DFT results

crystal & space group & system & measured & theory & remark & result \\
\hline
lakargiite (calcium zirconate) & - & (100) facet, d_slab = 5.8 Å & - & DFT-LDA & - & conduction band minimum below the vacuum level 1.95 eV \\
columbite titanium dioxide & - & neutral He at an interstitial site (He_i), 24-atom simulation cell, O-rich chemical potentials & - & r²SCAN+rVV10 & doubtful: it includes the strain energy of another functional's geometry & energy of formation 1.75 eV \\
Mg3ZnO4 (magnesium zinc oxide) & No. 166 & (11-20) facet, d_slab = 7.5 Å & - & GGA-PBEsol & - & conduction band minimum below the vacuum level 3.33 eV \\
Zr2Ni & I4/mcm & (101) surface, 10.0 Å film & - & GGA-PBEsol & - & work function Φ 3.61 eV \\
SnGe2Si3C6 & No. 189 & - & - & GFN1-xTB (tight binding) & - & volume 17.8 Å³/atom \\
ZnCdSiS4 & No. 74 & - & - & PET-MAD-S 1.6+D3(BJ) (machine-learned potential) & - & bulk modulus B 86 GPa \\
InGa4AlN6 (indium gallium aluminum nitride) & No. 8 & neutral Ga vacancy (VGa) (site 4 of 4), 36-atom host supercell, chemical potentials taken from the elemental phases & - & PET-OMat-S (machine-learned potential) & - & energy of formation 6.99 eV \\
ZnMg3SO3 & No. 38 & - & - & BLYP+D3 & - & CBM effective mass 0.26 m₀ \\
B2 TiOs & Pm-3m & - & volume = 14.61 Å³/atom (diffraction) & MACE-MPA-0 (machine-learned potential) & - & volume 14.8 Å³/atom \\
Pb5Se4Te & No. 12 & neutral Se vacancy (VSe) (site 1 of 2), 30 atoms/cell & - & r²SCAN & - & calculated electronic gap between occupied and empty levels 0.364 eV \\
cubic potassium hexabromoosmate & - & neutral Os vacancy (VOs), 36 atoms/cell & - & r²SCAN+rVV10 & - & N(E) within ~0.4 eV of E_F 0.589 states/eV per atom; electron spin polarization in an energy window around E_F -32.65 %; total spin moment m_s of the cell 8.315 μ_B; maximum spin magnetic moment on a single atom 1.981 μ_B \\
Co-Al compound Co3Al8 & No. 12 & (100) facet, d_slab = 12.1 Å & - & GGA-PBE & - & calculated band gap 0.00 eV \\
GaAlP2 & P3m1 & Si substituting for P (next to 3 Al and 1 Ga), 1 in 18 & - & GGA-PBEsol & - & ΔE_sub 2.39 eV \\
Ti2WSi6 (titanium tungsten silicide) & No. 21 & neutral W vacancy (VW), 36 atoms/cell & - & optB88-vdW & - & N(E) within ~0.4 eV of E_F 0.349 states/eV per atom \\
Pd6ZnHg & P-6m2 & neutral Zn-on-Pd antisite (site 1 of 2), 24-atom cell, from the pure elements & - & DFT-LDA & - & energy of formation -0.94 eV \\
β-cobalt & - & - & Co (cubic close-packed (fcc), nanocrystalline, Fm-3m): ordered moment = 1.8 μB (film, 21.6 nm, for Co, 300 K, SQUID magnetometry) & GGA-PBEsol & - & N(E) within ~0.2 eV of E_F 1.123 states/eV per atom; Fermi-surface average of v_F 3.851 10⁵ m/s; electron spin polarization in an energy window around E_F -73.16 %; maximum spin magnetic moment on a single atom 1.691 μ_B \\